{"formula": "BiSbTe3", "sg": "R3m", "case": "-0.75% uniaxial strain along [11-20]", "xc": "DFT-LDA", "V/N [Å3/atom]": 32.2}
{"formula": "Fe2CoGa", "sg": "Fm-3m", "xc": "GGA-PBEsol", "V/N [Å3/atom]": 11.3, "lab value": "volume = 11.99 Å³/atom (diffraction)"}
{"formula": "CoRu", "sg": "P2/m", "xc": "DFT-LDA", "remark": "doubtful", "V/N [Å3/atom]": 11.5}
{"formula": "ordered Mg0.25Zn0.75O", "sg": "Pmm2", "case": "-0.8% uniaxial strain along [100]", "xc": "GGA-PBE", "V/N [Å3/atom]": 12.3}
{"formula": "2H-WSSe", "sg": "P63mc", "xc": "rev-vdW-DF2", "V/N [Å3/atom]": 19.4}
{"formula": "ZnCaO2", "sg": "P3m1", "xc": "SevenNet-l3i5 (machine-learned potential)", "V/N [Å3/atom]": 15.1}
{"formula": "Ti4CaSrBa2O12", "sg": "I4/mmm", "case": "-1% biaxial strain in the (110) plane", "xc": "PET-OMAD-S (machine-learned potential)", "V/N [Å3/atom]": 11.9}
{"formula": "wurtzite gallium(III) antimonide", "case": "at 2 GPa", "xc": "LAK", "V/N [Å3/atom]": 29.6}